First-principles data

r²SCAN+rVV10 predicts that TaAlCo4 [F-43m] (on the lattice of TaNiCo4) has a computed band gap of 0.0 eV.

MACE-MPA-0 (machine-learned potential) gives Ag5Sn [C2] a volume of 19 Å³/atom.

r2SCAN predicts that chalcopyrite ZnGeSb2 (+1.5% isotropic strain within the (001) plane) has a lowest optical phonon at the zone centre (negative if imaginary) of 55.75 cm⁻¹.

r2SCAN gives RbY2InS4 [P-6m2] (-2% biaxial strain in the (11-20) plane) an energy relative to the unstrained cell of 6.294 meV/atom and a mean in-plane stress, positive in tension of -1.921 GPa.

r²SCAN+rVV10 predicts that monoclinic Co2SbAsO2 [P2_1] has a hole mass (harmonic mean over directions) of 2.315 m_e.

PET-MAD-S 1.6+D3(BJ) (machine-learned potential) predicts that rhombohedral LaHBr2 [R3m] has an elastic constant C44 of 6.23 GPa and a Poisson's ratio (Hill average) of 0.253.

r2SCAN gives Si6CSn2Ge3 [C2] (-1.6% biaxial strain in the (001) plane) a volume of 20 Å³/atom.

r2SCAN predicts that tetragonal Ga2Se2Te [I4_1md] (uniaxially strained by +1% along [001]) has a volume of 29 Å³/atom. In experiments on unstrained Ga2Se2Te (I41md), the volume is 28.26 Å³/atom (diffraction).

rMS-RPBEl predicts that tetragonal PbSiGe6 [I-4] has a density of states within about 0.4 eV of the Fermi level of 0.044 states/eV per atom.

PET-MAD-S 1.6 (machine-learned potential) gives tetragonal BaMgPt2Zn [I-4m2] a bulk modulus of 74 GPa.

PET-OMat-S (machine-learned potential) predicts that tetragonal Cs2MoCl4Br2 [I4/mmm] has a formation energy of -1.5 eV/atom.

PBEsol predicts that orthorhombic CuO2 [Immm] has a magnetic moment of 0.2 μB/atom.

HSE06 gives tetragonal MgTaPt2 [P4/mmm] a computed band gap of 0.0 eV.

MACE-MPA-0 (machine-learned potential) predicts that orthorhombic BaAuInGa2 [Imm2] has a bulk modulus of 45 GPa.

HSE06 predicts that tetragonal Ag2ZnCl4 [I-42m] has a computed band gap of 3.9 eV.

r2SCAN predicts that rhombohedral LaCoH6 [R-3m] (-0.5% isotropic strain within the (0001) plane) has an energy relative to the unstrained cell of 0.234 meV/atom and a mean in-plane stress, positive in tension of -0.905 GPa.